Task: estimate the r2SCAN result for CoCuBe$_2$ in Fm$\bar{3}$m, no. 225.
Answer: largest local moment 1.15 μ_B, volume magnetization μ$_{0M}$ 0.00 T, absolute value of the spin polarization at E$_F$ 0.0 % and energy advantage of parallel spin alignment over the best alternative arrangement -85 meV per magnetic atom

Q: What does PBEsol give for CaMg4Pd in Cmcm?
A: The D$_{calc}$ is 3.02 g/cm3 and the DOS at the Fermi level is 0.41 per eV per atom.

Task: estimate the r2SCAN result for MgBeS2 in I-42d.
Answer: calculated direct gap E$_g$^dir 3.66 eV

Task: estimate the HSE06 result for Tl$_3$AsS$_3$ in R3m, no. 160.
Answer: calculated band gap E$_g$ 1.50 eV

Task: estimate the r²SCAN+rVV10 result for LiBaAs in P6$_3$/mmc, no. 194.
Answer: enthalpy of formation -1.19 eV/atom

Q: What does r2SCAN give for Gd$_3$MgH$_8$ in Pm$\bar{3}$m, no. 221?
A: The magnetic moment per atom is 1.86 μB/atom.

Task: estimate the r²SCAN, for the best-conducting or the mean polarisation result for CuZrS$_2$ in P3m1, no. 156.
Answer: photon energy at which the interband ε$_2$ reaches 1 for the best-conducting or the mean polarization 0.31 eV

Task: estimate the r2SCAN result for RuCu4Al7 in R-3m.
Answer: D$_{calc}$ 5.24 g/cm3, ΔE vs. competing phases 37 meV/atom, E$_{coh}$ per atom 4.24 eV/atom and DOS at the Fermi level 0.25 per eV per atom

Q: What does r²SCAN+rVV10 give for PrRhAl$_4$Si$_2$ in P4/mmm, no. 123?
A: The average volume per atom is 17.9 A^3/atom.

Task: estimate the r2SCAN result for vacancy-ordered double perovskite Rb2PdCl6 in Fm-3m.
Answer: best-axis power factor S²σ at optimal electron doping at 600 K for a relaxation time of 10 fs 23.2 μW/(cm K²), doping-optimized p-type power factor along the most favorable axis at 600 K for a 10 fs scattering time 42.8 μW/(cm K²), inertial (conductivity) effective mass at 10²¹ electrons/cm³ and 600 K 1.12 m_e, m*$_{cond}$ (p = 10²¹ cm⁻³, T = 600 K) 2.42 m_e, electron complexity factor at 600 K and n = 10²¹ cm⁻³ 1.5 and hole complexity factor at 600 K and p = 10²¹ cm⁻³ 2.5

Task: estimate the HSE06 result for HfNI in R-3m.
Answer: calculated band gap E$_g$ 1.76 eV

Q: What does r2SCAN give for HfMnAs in Pnma, no. 62?
A: The enthalpy of formation is -0.76 eV/atom.

Q: What does r2SCAN give for NiGaAl in F$\bar{4}$3m, no. 216?
A: The volume-normalized absorption cross-section of a small spherical particle in water, averaged over λ = 700–1350 nm is 1.9 μm² per μm³ and the volume-normalized absorption cross-section of a small spherical particle in water, averaged over λ = 400–700 nm is 23.1 μm² per μm³.

Q: What does r²SCAN, of the electrons alone, at long wavelengths give for YBiNb$_2$O$_8$ in C2, no. 5?
A: The optical refractive index is 2.296 and the birefringence is 0.169.

Task: estimate the r2SCAN result for NiTi2S4 in Fd-3m.
Answer: D$_{calc}$ 3.92 g/cm3, ΔE vs. competing phases -2 meV/atom, E$_{coh}$ per atom 5.03 eV/atom and DOS at the Fermi level 0.25 per eV per atom

Q: What does r2SCAN give for Cs$_3$H(SH)$_2$ in C2, no. 5?
A: The D$_{calc}$ is 3.47 g/cm3, the ΔE vs. competing phases is 71 meV/atom and the E$_{coh}$ per atom is 2.61 eV/atom.

Q: What does r²SCAN+rVV10, for the best-conducting or the mean polarisation give for Ba$_3$Pt$_2$Zn$_2$As$_4$ in P$\bar{3}$m1, no. 164?
A: The ħω_p of the lowest plasmon (most conductive polarisation or polarisation average) is 11.92 eV.

Q: What does r2SCAN give for TiO$_2$-II?
A: The electronic dielectric constant is 6.69, the lowest optical phonon frequency is 147 1/cm, the max. Gamma-point phonon frequency (incl. LO/TO splitting) is 850 1/cm, the refractive index for light polarised along the slowest principal axis is 2.69 and the largest principal value of Z*(Ti) is 6.85 e.
Experiment gives TiO2 (rutile, P42/mnm) an electronic permittivity of 7.37 (weighted mean over directions).

Q: What does r²SCAN+D4 give for Ge$_2$SeCl$_2$ in P$\bar{3}$m1, no. 164?
A: The minimum splitting between the top two valence bands near the VBM is 1.25 eV, the smallest principal effective mass of holes is 0.62 m_e, the hole effective mass in the heaviest direction is 1.34 m_e, the energy separation between the highest and second-highest valence bands at the VBM k-point is 1.47 eV and the avg. intralayer electron eff. mass is 0.23 m_e.

Task: estimate the r²SCAN+rVV10 result for AuGaGeSe4 in I-4.
Answer: average volume per atom 24.4 A^3/atom

Q: What does r²SCAN+rVV10 give for Li$_2$MgO$_2$ in P$\bar{3}$m1, no. 164?
A: The enthalpy of formation is -2.38 eV/atom.

Task: estimate the r²SCAN+rVV10 result for CsSb$_2$ClF$_6$ in Imm2, no. 44.
Answer: enthalpy of formation -2.50 eV/atom

Q: What does r²SCAN+rVV10 give for CsSnCl$_3$ in Cmc2$_1$, no. 36?
A: The D$_{calc}$ is 3.46 g/cm3, the ΔE vs. competing phases is 31 meV/atom and the E$_{coh}$ per atom is 3.33 eV/atom.
As measured, CsSnCl3 (monoclinic, P21/c) has a density of 3.46 g/cm³ (single crystal, X-ray density).

Task: estimate the r2SCAN result for LaInGeO in P4/nmm, no. 129.
Answer: magnetic moment per atom 0.00 μB/atom

Q: What does HSE06 give for KCaTaS$_4$ in Pnma, no. 62?
A: The calculated direct gap E$_g$^dir is 3.54 eV.

Q: What does r2SCAN give for TlInSe$_2$ in P6$_3$/mmc, no. 194?
A: The electronic dielectric constant is 10.63, the lowest optical phonon frequency is 32 1/cm, the max. Gamma-point phonon frequency (incl. LO/TO splitting) is 204 1/cm, the refractive index for light polarised along the slowest principal axis is 3.56 and the mean Born effective charge Z* of indium is 4.26 e.

Task: estimate the r2SCAN result for Hg3Ge3Si5O17 in P1.
Answer: D$_{calc}$ 3.83 g/cm3, ΔE vs. competing phases 62 meV/atom and E$_{coh}$ per atom 5.20 eV/atom

Q: What does r²SCAN+rVV10 give for RbBr5 in P63/mmc?
A: The average volume per atom is 36.9 A^3/atom.

Q: What does r2SCAN give for cubic K$_2$SiF$_6$?
A: The average volume per atom is 14.4 A^3/atom.
Experimentally, it has a volume of 14.99 Å³/atom (diffraction).

Task: estimate the r2SCAN result for ZrGe2O6 in P-31m.
Answer: electronic dielectric constant 4.28, lowest optical phonon frequency 182 1/cm, max. Gamma-point phonon frequency (incl. LO/TO splitting) 776 1/cm, refractive index for light polarised along the slowest principal axis 2.07 and largest principal value of Z*(Zr) 6.37 e

Task: estimate the r²SCAN+rVV10 result for Ti$_3$O$_4$F$_2$ in P4/mmm, no. 123.
Answer: calculated band gap E$_g$ 0.00 eV

Task: estimate the PBEsol result for LuZrCN in P4/mmm, no. 123.
Answer: 300 K nanowire resistivity for a square cross section 8 nm on a side 37.0 μΩ·cm